First-principles data

| Formula | Space group | Functional | Remark | Magnetic moment per atom [μB per atom] | experiment |
|---|---|---|---|---|---|
| MnP-type IrSi | Pnma | r2SCAN+D4 | - | 0.0 | - |
| TiRh intermetallic | P4/mmm | hybrid DFT (HSE06) | in its own antiferromagnetic order | 0.0 | - |
| orthorhombic LuFeO3 | - | optB86b-vdW | in its own antiferromagnetic order | 0.0 | saturation moment per atom 0.0108 μB (orthoferrite, in a saturating field, weak ferromagnetic moment of canted antiferromagnet) |
| C15 ZrFe2 | Fd-3m | optB86b-vdW | - | 1.0 | saturation moment per atom 1.047 μB (4.2 K, saturation magnetization) |
| Cs2CuCl4 (cesium copper chloride) | Pnma | r2SCAN0 | - | 0.1 | Cs2CuCl4 (I4/mmm): saturation moment per atom 0.1457 μB (along c, 2 K, magnetometry) |
| A15 V3Si | Pm-3n | DFT-PBE | - | 0.0 | - |
| tetragonal Mn2Sb | - | MS2 | - | 0.6 | saturation moment per atom 0.553 μB (polycrystal, SQUID magnetometry) |
| rock-salt UO | - | vdW-DF2 | - | 1.1 | - |
| xenotime YbPO4 | - | SCAN | in its own antiferromagnetic order | 0.0 | - |
| Ba4Ru3O10 (barium ruthenium oxide) | Cmce | revTPSS | - | 0.2 | - |
| USi3 (uranium silicide) | Pm-3m | DFT (r2SCAN) | in its own antiferromagnetic order | 0.0 | - |
| C14 TiCr2 | - | DFT-PBEsol | - | 0.0 | - |
| AlB2-type VB2 | P6/mmm | revPBE | - | 0.0 | - |
| spinel ZnCr2Se4 | - | OFR2 | - | 0.9 | saturation moment per atom 0.82 μB (spinel, in a saturating field, 5 K, magnetometry) |
| EuMg2Sb2 (europium magnesium antimonide) | P-3m1 | revPBE+D3 | - | 1.4 | saturation moment per atom 1.4 μB (trigonal CaAl2Si2-type, single crystal, in a saturating field, 1.8 K, isothermal magnetization up to 5.5 T) |
| CoGa3 intermetallic | P42/mnm | PBE0 | - | 0.0 | - |
| PbO-type FeTe | - | DFT (r2SCAN) | in its own antiferromagnetic order | 0.0 | - |
| C15 TaV2 | - | r2SCAN+rVV10 | - | 0.0 | - |
| half-Heusler TiCoSb | - | MS2 | - | 0.0 | - |
| sursassite Mn2Al3Si3O11(OH)3 | - | r2SCAN+D4 | in its own antiferromagnetic order | 0.0 | - |
| LuNi2B2C | I4/mmm | revPBE+D3 | - | 0.0 | - |
| ScRh3 | Pm-3m | HSE06+D3 | - | 0.0 | - |
| Sc5Sn3 intermetallic | P63/mcm | HSEsol | - | 0.0 | - |
| GdB6 (gadolinium boride) | Pm-3m | r2SCAN+D3 | in its own antiferromagnetic order | 0.0 | - |
| La4Ni3O10 (lanthanum nickel oxide) | Cmce | BEEF-vdW | in its own antiferromagnetic order | 0.0 | - |
| Heusler Ni2HfAl | - | DFT (r2SCAN) | - | 0.0 | - |
| CrCl2 (chromium chloride) | Pnnm | AM05 | in its own antiferromagnetic order | 0.0 | - |
| cubic spinel CdCr2O4 | - | r2SCAN+rVV10 | in its own antiferromagnetic order | 0.0 | - |
| Sm2Mn3Sb4S12 | C2/m | vdW-DF-cx | in its own antiferromagnetic order; 4f moments left out | 0.0 | - |
| inverse spinel Fe3O4 | - | optB88-vdW | - | 0.6 | saturation moment per atom 0.6 μB (spinel) |
| UAs2 | P4/nmm | vdW-DF2 | in its own antiferromagnetic order | 0.0 | - |
| NaV2O4 (sodium vanadium oxide) | C2/c | DFT (LDA) | - | 0.0 | - |